Computed values

Calculations on BeZnTe$_2$ in P-4m2 with PBEsol+U yield a mean electronic relative permittivity of 8.031, a long-wavelength refractive index (mean over directions) of 2.834 and a birefringence (extraordinary less ordinary index) of 0.009.
With PBEsol, we obtain for MgYIr$_4$ in F-43m a formation energy of -0.50 eV/atom.
With r²SCAN+D3(BJ), we obtain for GeS2 in Ibam a volume of 25.7 Å³/atom. When GeS2 (I-42d) is measured, the volume is 22.88 Å³/atom (diffraction).
With SCAN, we obtain for LaPtIrP$_2$ in I-4m2 a density of states within about 0.2 eV of the Fermi level of 0.631 states/eV per atom.
With HSE06, we obtain for Ba$_2$Zn$_4$Al$_2$SiGe in Amm2 (-0.75% strain applied along the [001] axis) a theoretical band gap of 0.00 eV.
With r²SCAN+SOC, we obtain for Al2B4As3Sb3 in P3m1 a hole mass (harmonic mean over directions) of 0.223 m_e.
With PBEsol, we obtain for CsH$_2$I in Pmmn (+0.8% biaxial strain parallel to (001)) a volume of 30.0 Å³/atom.
Calculations on BeZnS$_2$ in P-4m2 (-1.5% biaxial strain parallel to (001)) with r²SCAN yield an energy relative to the unstrained cell of 3.210 meV/atom and a mean in-plane stress, positive in tension of -2.034 GPa.
Calculations on KSbTe$_2$ in R-3m with HSE06 yield a theoretical band gap of 1.15 eV.
With PBEsol, we obtain for CuHg$_2$BSe$_2$S$_2$ in Pmn2$_1$ a volume of 20.4 Å³/atom.
Calculations on AlZrSiN in P6$_3$mc (using the AlTiSiN cell parameters) with PBEsol yield a phonon-limited resistivity at 300 K of 43.4 μΩ cm.
Calculations on Ba$_3$As$_2$P in P-62m with r²SCAN yield a mean electron effective mass of 0.28 m_e.
Calculations on Ga$_7$P$_3$As$_2$Sb$_2$ in R3m with PBEsol yield a volume of 23.1 Å³/atom.
With PBEsol, we obtain for bcc W (+0.5% strain applied along the [111] axis) a volume of 15.7 Å³/atom. In experiments on unstrained W (Im-3m), the volume is 15.85 Å³/atom (diffraction).
Calculations on GaAlB$_2$P$_4$ in Amm2 with PBEsol (remark: doubtful) yield a static dielectric constant of 11.8.
Calculations on TaMoCo$_2$ in Cmmm with r²SCAN yield a density of states within about 0.2 eV of the Fermi level of 0.877 states/eV per atom, a mean Fermi velocity of 4.189 10⁵ m/s, a shear modulus (Hill average) of 80.97 GPa, a Young's modulus (Hill average) of 219.7 GPa, a Poisson's ratio (Hill average) of 0.357 and a longitudinal speed of sound in a polycrystal of 5.427 km/s.
With r²SCAN+D3(BJ), we obtain for ScAuTe$_3$ in Cmc2$_1$ a formation energy of -0.59 eV/atom.
Calculations on InGaBAlP4 in Pm (-1.2% uniaxial strain along [001]) with MACE-MPA-0 (machine-learned potential) yield a volume of 19.7 Å³/atom.
With AM05, we obtain for Sr$_2$LaNbO$_6$ in C2/m a hole mass (harmonic mean over directions) of 3.008 m_e.
Calculations on rock-salt LiH with LDA yield a bulk modulus of 41 GPa. Measurements on LiH (Fm-3m) find a bulk modulus of 31.95 GPa (single crystal, 298 K, natural Li isotopes, adiabatic).
Calculations on CdGe2 in R-3m with HSEsol+SOC yield a theoretical band gap of 0.00 eV.
With GFN1-xTB (tight binding), we obtain for GaN in R3m (+1.6% biaxial strain in the (0001) plane, other dimensions held) an energy relative to the unstrained cell of 4.756 meV/atom and a mean in-plane stress, positive in tension of 3.538 GPa.
Calculations on Sn$_5$S$_2$Se$_2$Te in R3m (-1.2% biaxial strain parallel to (10-10)) with r²SCAN (remark: doubtful: differences from other cells or methods may come from unequal k-meshes, smearings or other settings) yield a lowest optical phonon at the zone centre (negative if imaginary) of -71.14 cm⁻¹.
Calculations on RuB2 in Pmmn (-1% biaxial strain in the (100) plane) with HISS yield a theoretical band gap of 0.00 eV. Experimentally, unstrained RuB2 (Pmmn) has a band gap of 0 eV (a metal, no gap).
Calculations on Os$_2$AlInO$_8$ in P-1 with PBEsol+SOC yield a net magnetic moment of 0.06 μB/atom.
With r²SCAN, we obtain for Mg2CdHgTe4 in Pm a volume of 34.8 Å³/atom.
Calculations on CoAsO$_4$ in C2/m (at a pressure of 4 GPa) with LDA yield a theoretical smallest direct gap of 1.059 eV.
Calculations on TiNbRu$_2$ in Fm-3m with PET-OMAD-S (machine-learned potential) yield a longitudinal speed of sound in a polycrystal of 5.773 km/s, a transverse speed of sound in a polycrystal of 2.726 km/s and an elastic Debye temperature of 371.6 K.
Calculations on Sc2Se2Te in Immm with PBEsol yield a transverse speed of sound in a polycrystal of 2.488 km/s and an elastic Debye temperature of 277.4 K.
Calculations on Mg$_2$Hg$_2$SeS$_3$ in Pm with PET-OMAD-S (machine-learned potential) yield a shear modulus (Hill average) of 14.84 GPa, a Young's modulus (Hill average) of 40.76 GPa, a highest zone-centre vibration of the computed cell of 343.1 cm⁻¹, an energy of mixing from MgHgSe2 and MgHgS2 in the Pmn21 structure of 15.22 meV/atom, a Poisson's ratio (Hill average) of 0.373 and a longitudinal speed of sound in a polycrystal of 3.739 km/s.
Calculations on AuInI$_4$ in I-4 with PBEsol yield a mean electron effective mass of 0.29 m_e.
With SCAN+rVV10, we obtain for Ba3Be3AsP2H3 in R3 a mean electron effective mass of 0.87 m_e.